When a sheet of Ga2 S1 Se1 in P6₃mc (4L) is calculated with LDA (remark: doubtful), the ionization potential is 4.96 eV.

We ran PBEsol on the (11-20) surface of CdZnSeTe in P3m1 (4.3 Å film) and found that its mean distance to the nearest neighbour is 2.479 Å, its distance between the film's outermost nuclei is 3.058 Å and its shortest distance between two atoms is 2.373 Å.

When Al4GaN5 in R3m is calculated with PBEsol, the lattice constant a is 3.113 Å and the lattice constant c is 38.12 Å.

When the (001) surface of rock-salt CaTe in Fm-3m (12.6 Å film) is calculated with WC, the electron affinity is 2.76 eV. When CaTe (Fm-3m) is measured, the electron affinity is 3.53 eV (temperature dependence of conductivity and thermionic emission).

We ran PBEsol on the monoclinic Cu₂GeS₃ (010) surface (11.1 Å thick layer) and found that its ionization potential is 5.07 eV.

We ran PBEsol on the Vac(Se)× defect (next to 4 In and 2 Sb) in a sheet of In1 Sb1 Se3 (supercell of 20 atoms) and found that its height between the outermost atoms is 6.662 Å, its mean outward shift of the defect site's first shell of neighbours is 0.011 Å and its largest shift of a host atom is 0.410 Å.

When rock-salt InN in Fm-3m is calculated with PET-OMat-S (machine-learned potential), the volume is 13.1 Å³ per atom. Measurements on InN (P63mc) find a volume of 15.39 Å³/atom (diffraction).

When the Fe (001) surface in Fm-3m (11.9 Å thick layer) is calculated with PBEsol (remark: doubtful), the calculated band gap is 0.00 eV. In the lab, bulk Fe (Im-3m) shows a band gap of 0 eV (a metal, no gap).

When Ge2 Pb1 Si2 Sn1 in Cm is calculated with r2SCAN, the volume is 26.3 Å³ per atom.

When Br1 N1 Ti2 in P-6m2 (biaxially strained by -1% in the ordered crystal's own (0001) plane) is calculated with PBEsol, the lattice constant a is 3.035 Å and the lattice constant c is 6.491 Å.

When the Cd(Te)× defect in Cd3 S2 Te2 Zn1 in Cmm2 (supercell of 32 atoms) is calculated with PBE0@PBE, the calculated widest gap near the Fermi level is 2.115 eV and the calculated gap between filled and empty levels is 2.115 eV.

We ran PBE on the Ti1 W2 (11-20) surface in P-3m1 (8.9 Å thick layer) (remark: doubtful: it includes the strain energy of another functional's geometry) and found that its surface energy is 2.68 J/m².